DFT results

| formula | space group | system | theory | remark | result | experiment |
|---|---|---|---|---|---|---|
| ZnBeTe2 | Pmn21 | - | r2SCAN+rVV10 | - | averaged Zn self-IFC 99 N/m; averaged Be self-IFC 93 N/m; averaged Te self-IFC 134 N/m | - |
| tetragonal V4SrO9 | P4/n | temperature: 600 K | r2SCAN+U | - | median heat-carrier speed in the least thermally conductive direction 1.9 km s⁻¹; median lifetime of heat-carrying phonons along the direction of lowest thermal conductivity 4.0 ps | - |
| ZrS3 | Cmcm | - | r2SCAN+SOC | The undoped crystal's own electrons and holes change the coefficient by 10 μV/K or more up to 10¹⁸ per cm³ at 900 K, and the second set's often at heavier doping and lower temperature too. Those values hang on the gap, and on giving electrons and holes the same relaxation time. r2SCAN usually makes a gap too narrow. HSE06 gives these bands a gap of 1.82 eV | undoped thermopower at 900 K with ∇T along a -426 μV/K; thermopower S (undoped, b direction, 900 K) -458 μV/K; intrinsic Seebeck coefficient along the c axis at 900 K -304 μV/K | - |
| orthorhombic Sc2Te3 (scandium(III) telluride) | Fddd | - | r2SCAN+rVV10 | - | 1D u_rms(Sc) at 0 K 0.050 angstrom; 1D u_rms(Te) at 0 K 0.039 angstrom | - |
| rhombohedral aluminum carbide | - | holes in the valence band | HSE06+SOC | - | thermopower S with 1e+18 carriers/cm³ at 600 K 730 μV/K; thermopower S with 1e+19 carriers/cm³ at 600 K 532 μV/K; thermopower S with 1e+20 carriers/cm³ at 600 K 334 μV/K; thermopower S with 1e+21 carriers/cm³ at 600 K 139 μV/K | - |
| monoclinic AlBiSe | P21/m | - | r2SCAN+rVV10 | - | 1D u_rms(Bi) at 298 K 0.172 angstrom; 1D u_rms(Al) at 298 K 0.137 angstrom; 1D u_rms(Se) at 298 K 0.135 angstrom | - |
| Ba2MnNbO6 | C2/c | at 300 K | r2SCAN+U | - | third- to second-order force ratio F3/F2 in percent at classical thermal displacements 15; percent of heat-carrying phonon scattering due to four-phonon processes 4; percent of lattice heat conduction due to interband phonon tunneling 9 | - |
| orthorhombic Pd3Ta2S8 | Pbam | temperature: 300 K | r²SCAN | - | third- to second-order force ratio F3/F2 in percent at classical thermal displacements 15; percent of heat-carrying phonon scattering due to four-phonon processes 5; percent of lattice heat conduction due to interband phonon tunneling 1 | - |
| orthorhombic Bi4O4Se3 | Amm2 | holes in the valence band | HSE06+SOC | - | highest power factor normalised by the relaxation time at room temperature 8.9 ×10¹⁰ W/(m K² s); highest power factor normalised by the relaxation time at 600 K 17 ×10¹⁰ W/(m K² s); highest power factor normalised by the relaxation time at 900 K 22 ×10¹⁰ W/(m K² s) | - |
| trigonal Mg2CaSb2 | P-3m1 | - | r2SCAN+SOC | The undoped crystal's own electrons and holes change the coefficient by 10 μV/K or more up to 10¹⁸ per cm³ at 900 K, and the second set's often at heavier doping and lower temperature too. Those values hang on the gap, and on giving electrons and holes the same relaxation time. r2SCAN usually makes a gap too narrow. HSE06 gives these bands a gap of 1.14 eV | undoped thermopower at 600 K with ∇T along a -471 μV/K; undoped thermopower at 900 K with ∇T along a -347 μV/K; intrinsic Seebeck coefficient along the c axis at 600 K 655 μV/K; intrinsic Seebeck coefficient along the c axis at 900 K 430 μV/K | - |
| cubic Be5Pt | F-43m | temperature: 600 K | r²SCAN | - | frequency at 50% cumulative lattice thermal conductivity 104 cm-1; frequency at 90% cumulative lattice thermal conductivity 535 cm-1 | - |
| monoclinic Ag3GeP7 | P21/m | temperature: 600 K | r²SCAN | - | grain-interior phonon thermal conductivity parallel to a at 100 nm grain size 0.97 W/mK; grain-interior phonon thermal conductivity parallel to b at 100 nm grain size 0.97 W/mK; intragrain lattice thermal conductivity along c for a grain size of 100 nm 0.78 W/mK | - |
| trigonal Bi2BaO6 | P-31m | electrons as charge carriers | HSE06+SOC | - | highest power factor normalised by the relaxation time at room temperature 2.8 ×10¹⁰ W/(m K² s); highest power factor normalised by the relaxation time at 600 K 7.6 ×10¹⁰ W/(m K² s); highest power factor normalised by the relaxation time at 900 K 13 ×10¹⁰ W/(m K² s) | - |
| TaO(PO4) | P4/n | holes | HSE06+SOC | - | highest power factor normalised by the relaxation time at room temperature 26 ×10¹⁰ W/(m K² s); highest power factor normalised by the relaxation time at 600 K 49 ×10¹⁰ W/(m K² s); highest power factor normalised by the relaxation time at 900 K 62 ×10¹⁰ W/(m K² s) | - |
| rhombohedral Sr6ScCrB6O18 | R-3 | - | r2SCAN+U | - | first moment of the normalized strontium partial phonon density of states 140 cm-1; first moment of the normalized scandium partial phonon density of states 274 cm-1; first moment of the normalized chromium partial phonon density of states 328 cm-1; first moment of the normalized boron partial phonon density of states 897 cm-1; first moment of the normalized oxygen partial phonon density of states 478 cm-1 | - |
| HoWB4 | Pbam | at 300 K | r²SCAN | - | median mean free path Λ of thermal energy carriers 250 nm; thermal-conductivity-weighted median phonon group velocity 3.8 km s⁻¹; median lifetime of the phonons responsible for heat conduction 65 ps | - |
| SrCrTeO6 | P-31c | - | r2SCAN and HSE06 | - | static εr 11.0 | - |
| monoclinic Sr2Sb2O2S3 | C2/m | holes in the valence band | HSE06+SOC | - | thermopower S with 1e+18 carriers/cm³ at 900 K 628 μV/K; thermopower S with 1e+19 carriers/cm³ at 900 K 430 μV/K; thermopower S with 1e+20 carriers/cm³ at 900 K 243 μV/K; thermopower S with 1e+21 carriers/cm³ at 900 K 100 μV/K | - |
| cubic Laves phase Rh2Ca | - | - | r²SCAN | - | ħΩ_p 4.8 eV; RMS Fermi speed 0.36 ×10⁶ m/s; Fermi-level density of states g(EF) summed over spin 1.21 per eV per atom; λ 1.76; transport EPC parameter 1.64; phonon energy at which the cumulative transport electron-phonon coupling reaches half its total 11 meV | electron–phonon coupling constant 0.63 (polycrystal, by McMillan's formula, McMillan equation) |
| Al2O3 | C2/m | at 300 K | r²SCAN | - | κL along a 30 W/mK; phonon thermal conductivity along b 35 W/mK; κ_lat (c axis) 22 W/mK | Al2O3 (corundum, R-3c): thermal conductivity 0.3 W/(cm K) (in the basal plane, 298 K); Al2O3 (sapphire, R-3c): thermal conductivity 40 W/(m K) (single crystal, along c, 300 K) |
| tetragonal SnHgAg2S4 | I-42m | - | r2SCAN+rVV10 | - | 1D u_rms(Ag) at 298 K 0.231 angstrom; 1D u_rms(Hg) at 298 K 0.192 angstrom; 1D u_rms(Sn) at 298 K 0.118 angstrom; 1D u_rms(S) at 298 K 0.156 angstrom | - |
| Ba6SbP3 | P21/m | - | r2SCAN+rVV10 | without LO-TO splitting | ω_max(Γ) 244 cm-1 | - |
| tetragonal ZnCu2O4 | I41/amd | - | r2SCAN+SOC | The undoped crystal's own electrons and holes change the coefficient by 10 μV/K or more up to 10¹⁹ per cm³ at 600 K and up to 10²⁰ at 900 K, and the second set's often at heavier doping and lower temperature too. Those values, of which some even have their sign reversed, hang on the gap, and on giving electrons and holes the same relaxation time. r2SCAN usually makes a gap too narrow. HSE06 gives these bands a gap of 2.26 eV | undoped thermopower at room temperature with ∇T along a -789 μV/K; undoped thermopower at 600 K with ∇T along a -481 μV/K; undoped thermopower at 900 K with ∇T along a -361 μV/K; intrinsic Seebeck coefficient along the c axis at room temperature 1093 μV/K; intrinsic Seebeck coefficient along the c axis at 600 K 685 μV/K; intrinsic Seebeck coefficient along the c axis at 900 K 517 μV/K | - |
| trigonal Sr2BaO3 | P-3m1 | - | r²SCAN | - | compressive thermal stress along a per unit temperature rise in a fixed cell at room temperature 3.4 MPa/K; b-axis thermal pressure coefficient at room temperature 3.4 MPa/K; ∂Pc/∂T at constant strain at room temperature 3.5 MPa/K | - |
| K2Zn3(SeO3)4 | C2/c | - | r²SCAN | - | phonon cut-off frequency ν_max 828 cm-1; frequency of the highest longitudinal optical (LO) mode at the Γ point 826 cm-1; phonon band centre 325 cm-1; θD (from mean phonon frequency) 624 K; width of the largest phonon bandgap 159 cm-1; ZPVE 60.5 meV per atom | - |
| BiVO4 | Pbcn | - | r²SCAN | - | 1D u_rms(Bi) at 298 K 0.097 angstrom; 1D u_rms(V) at 298 K 0.078 angstrom; 1D u_rms(O) at 298 K 0.104 angstrom | - |
| monoclinic HgMgS2 | Cm | temperature: 300 K | r²SCAN | - | frequency at 50% cumulative lattice thermal conductivity for 100 nm grains 98 cm-1; frequency at 90% cumulative lattice thermal conductivity for 100 nm grains 161 cm-1 | - |
| CdGeO3 ilmenite | R-3 | holes | r2SCAN+SOC | - | thermopower S with 1e+18 carriers/cm³ at 900 K 919 μV/K; thermopower S with 1e+19 carriers/cm³ at 900 K 721 μV/K; thermopower S with 1e+20 carriers/cm³ at 900 K 522 μV/K; thermopower S with 1e+21 carriers/cm³ at 900 K 324 μV/K | - |
| orthorhombic cesium calcium iodide | - | - | r2SCAN and r2SCAN+rVV10 | - | electronic contribution to the dielectric constant 3.34; ionic dielectric constant 3.43; index of refraction (n) 1.83; refractive index anisotropy (Δn) 0.007; R (below Eg) 0.086; electronic polarizability 23.3 Å³ per formula unit | - |
| pyrochlore Y2Ti2O7 | Fd-3m | - | r²SCAN | - | pressure coefficient of the highest-frequency mode 4.8 cm-1/GPa; γi of the highest-frequency mode 1.25; lowest mode Grüneisen constant from 50 cm-1 upwards 0.03; elastic bulk modulus 204 GPa | bulk modulus 204 GPa (high-pressure X-ray diffraction) |
| Ga2Te2Se | Cc | - | r2SCAN+rVV10 and r2SCAN | - | C46 -1.3 GPa | - |
| triclinic TiInF6 | P-1 | - | r2SCAN+U and HSE06 | - | maximum polar-mode LO frequency ωLO 664 cm-1 | - |